ordered AlP0.8As0.2 (Cm, No. 8) by PBE+D3 => calculated widest gap near the Fermi level 1.420 eV, calculated gap between filled and empty levels 1.420 eV
Al3B5N8 (Cm, No. 8) by DFT-HSE06 => calculated widest gap near the Fermi level 4.651 eV, calculated gap between filled and empty levels 4.651 eV
ordered W0.5Mo0.5Te2 (P-3m1, No. 164), Bi dopant on a Te site (Bi(Te)) (site 3 of 4), 1 in 24 by DFT-HSE06 => calculated widest gap near the Fermi level 0.749 eV, calculated gap between filled and empty levels 0.000 eV, largest spin moment on one atom 0.217 μB
LuLaO3 (P3m1, No. 156) by DFT-PBEsol => calculated widest gap near the Fermi level 3.712 eV, calculated gap between filled and empty levels 3.712 eV; vs experiment: LuLaO3 (perovskite, Pnma): optical gap 5.6 eV
ordered Hf0.5Zr0.5O2 (P21, No. 4), neutral Hf self-interstitial (Hf(i)), 24-atom cell by DFT-PBE => calculated widest gap near the Fermi level 2.189 eV, calculated gap between filled and empty levels 0.349 eV
BiSbSeTe2, I substituting for Te (site 2 of 4) in a sheet, 1 in 8 by DFT-PBE => calculated widest gap near the Fermi level 0.525 eV, calculated gap between filled and empty levels 0.000 eV
AlGaInAs3 (Imm2, No. 44) by vdW-DF-cx => calculated widest gap near the Fermi level 0.442 eV, calculated gap between filled and empty levels 0.442 eV
TiBaO3 (Amm2, No. 38), Ni dopant on a Ti site (Ni(Ti)), under +1% of biaxial strain in the (001) plane, 16.7% Ni by DFT-HSE06 (remark: doubtful) => calculated widest gap near the Fermi level 1.573 eV; vs experiment: undoped TiBaO3 (P4mm): band gap 3.4 eV
AgI (I-4m2, No. 119), under +3% of biaxial strain in the (001) plane by DFT-HSE06 => calculated widest gap near the Fermi level 2.466 eV, calculated gap between filled and empty levels 2.466 eV; vs experiment: unstrained AgI (phase not stated): band gap 2.8 eV (direct)
ordered GaSe0.75S0.25 (P3m1, No. 156), Zn dopant on a Ga site (Zn(Ga)) (site 1 of 4), 1 in 16 by DFT (LDA) (remark: doubtful: the moment doesn't fit the electron count, so bands are partly filled on this k-mesh) => calculated widest gap near the Fermi level 0.282 eV, calculated gap between filled and empty levels 0.000 eV
MoK2O4 (Fd-3m, No. 227) by HSE06@PBE => calculated widest gap near the Fermi level 6.434 eV, calculated gap between filled and empty levels 6.434 eV
trigonal Se, neutral Se self-interstitial (Se(i)), 27-atom cell by PBE+D3 => calculated widest gap near the Fermi level 0.754 eV, calculated gap between filled and empty levels 0.754 eV; vs experiment: undoped Se (P3121): band gap 1.74 eV
MgZnO2 (P-4m2), neutral Zn vacancy, 32-atom cell by DFT-PBE => calculated widest gap near the Fermi level 2.038 eV, calculated gap between filled and empty levels 0.000 eV; vs experiment: Mg0.5Zn0.5O (alloy): band gap 4.5 eV (film)
ordered MgS0.5Se0.5 (R3m, No. 160), In dopant on a Mg site (In(Mg)) (next to 3 S and 1 Se), 1 in 14 by DFT-PBEsol => calculated widest gap near the Fermi level 1.738 eV, calculated gap between filled and empty levels 0.000 eV
ordered In0.25Ga0.75Te (P3m1, No. 156) by PBE+D3 => calculated widest gap near the Fermi level 0.235 eV, calculated gap between filled and empty levels 0.235 eV
SiO2 (P6322, No. 182) by HSE06@PBE => calculated widest gap near the Fermi level 7.253 eV, calculated gap between filled and empty levels 7.253 eV; vs experiment: SiO2 (amorphous, fused silica): band gap 9.0 eV (298 K)
ordered Ga0.4Al0.6As (Cm, No. 8), Zn dopant on a Ga site (Zn(Ga)) (site 2 of 2), 1 in 6 by DFT-PBEsol => calculated widest gap near the Fermi level 0.841 eV, calculated gap between filled and empty levels 0.000 eV
galena (PbS) by DFT-HSE06 => calculated widest gap near the Fermi level 0.954 eV, calculated gap between filled and empty levels 0.954 eV; vs experiment: band gap 0.41 eV (powder, diffuse reflectance)
Ti2AlCuO6 (R3, No. 146), neutral Li interstitial (Li(i)), 40-atom cell by DFT-PBEsol => calculated widest gap near the Fermi level 0.873 eV, calculated gap between filled and empty levels 0.000 eV
ordered AlP0.5As0.5 (Cm, No. 8), neutral P self-interstitial (P(i)), 36-atom cell by DFT-r2SCAN => calculated widest gap near the Fermi level 0.737 eV, calculated gap between filled and empty levels 0.000 eV
SnHfO4 (Cmmm, No. 65), Sb dopant on a Hf site (Sb(Hf)), 1 in 4 by DFT-PBE => calculated widest gap near the Fermi level 1.263 eV, calculated gap between filled and empty levels 0.000 eV
In4ZnCdO8 (F-43m, No. 216), neutral Cd self-interstitial (Cd(i)), 28-atom cell by PBE+D3 => calculated widest gap near the Fermi level 0.552 eV, calculated gap between filled and empty levels 0.000 eV
Si3Ge2Sn (P3m1, No. 156), O dopant on a Ge site (O(Ge)) (next to 3 Ge and 1 Si), 1 in 8 by DFT-HSE06 => calculated widest gap near the Fermi level 0.696 eV, calculated gap between filled and empty levels 0.696 eV
Mg3B2S6 (Pnnm, No. 58) by DFT-PBE => calculated widest gap near the Fermi level 1.788 eV, calculated gap between filled and empty levels 1.788 eV
ordered Ge1.5Si1.5N4 (Pm, No. 6), C dopant on a N site (C(N)) (site 1 of 8), 6.25% C by HSEsol (remark: doubtful) => calculated widest gap near the Fermi level 1.923 eV
GaAlSr6N6 (P-6, No. 174) by PBE0 => calculated widest gap near the Fermi level 2.128 eV, calculated gap between filled and empty levels 2.128 eV
ordered Ge0.5Si0.5O2 (Cmmm, No. 65), Ga dopant on a Si site (Ga(Si)), 1 in 4 by mBJ => calculated widest gap near the Fermi level 4.163 eV, calculated gap between filled and empty levels 0.000 eV
InB5Al2N8 (I-4m2, No. 119), neutral In-on-Al antisite (In(Al)), 32-atom cell by TPSS => calculated widest gap near the Fermi level 2.666 eV, calculated gap between filled and empty levels 2.666 eV
ordered Cd0.4Zn0.6S (Cm, No. 8) by HSE06@PBE => calculated widest gap near the Fermi level 2.330 eV, calculated gap between filled and empty levels 2.330 eV
ScZnAlO4 (R3m) by DFT-PBEsol => calculated widest gap near the Fermi level 3.167 eV, calculated gap between filled and empty levels 3.167 eV
AlGa2PAs2 (P3m1, No. 156), Sn dopant on an As site (Sn(As)) (next to 4 Ga), 1 in 8 by DFT-HSE06 => calculated widest gap near the Fermi level 0.568 eV, calculated gap between filled and empty levels 0.000 eV
ordered Ga1.5Al0.5O3 (Cm, No. 8) by optB88-vdW => calculated widest gap near the Fermi level 2.416 eV, calculated gap between filled and empty levels 2.416 eV; vs experiment: Ga1.5Al0.5O3 (alloy, monoclinic beta, C2/m): band gap 5.15 eV (film, XPS energy loss onset)